Computed values

YMgPd2 (space group Fm-3m), compare: mixture by DFT (LDA) -> band gap calculated within the local density approximation 0.00 eV
B1 Ba2 N1 O6 (space group #59), compare: mixture by DFT (LDA) -> band gap calculated within the local density approximation 1.46 eV
lithium calcium silicate (Li₂CaSiO₄) (space group #121), compare: mixture by DFT (LDA) -> band gap calculated within the local density approximation 5.69 eV
Cs3InH6 (space group C2/m), compare: mixture by DFT (LDA) -> band gap calculated within the local density approximation 1.71 eV
Na2S (space group P-62m), compare: structure by DFT (LDA) -> band gap calculated within the local density approximation 1.99 eV
I1 O1 U1 (space group #129), compare: mixture by DFT (LDA) -> band gap calculated within the local density approximation 0.00 eV
PbWO4 (space group I41/amd), compare: structure by DFT (LDA) -> band gap calculated within the local density approximation 3.31 eV; vs expt.: PbWO4 (I41/a): optical gap 4.3 eV (exciton peak from polarized reflectivity)
Li2Pd2Sn (space group R3m), compare: mixture by DFT (LDA) -> band gap calculated within the local density approximation 0.00 eV